DFT-PBEsol predicts that Pt2AgCu3 [P4/mmm, tetragonal] has a density of states within about 0.2 eV of the Fermi energy of 0.527 states/eV per atom, a GH of 60.53 GPa, a modulus of elasticity (Hill average) of 164.1 GPa, a stiffness matrix element C11 of 286.8 GPa, a stiffness matrix element C12 of 128.7 GPa and a stiffness matrix element C13 of 173.1 GPa.

DFT (r2SCAN) gives Ag2Al [Cmcm] a bulk modulus B0 of 108 GPa.

hybrid DFT (HSE06) gives BaTiSe3 [P3m1, trigonal] (on the lattice of BaTiS3) a calculated band gap of 1.02 eV. In the lab, unstrained BaTiSe3 (P31c) shows a band gap of 0.2 eV (lowest absorption edge in polarised infrared transmission).

DFT (LDA) predicts that HfTiNi2Si2 [R3m, rhombohedral] (remark: doubtful: it includes the strain energy of another functional's geometry) has a formation energy of -0.85 eV per atom.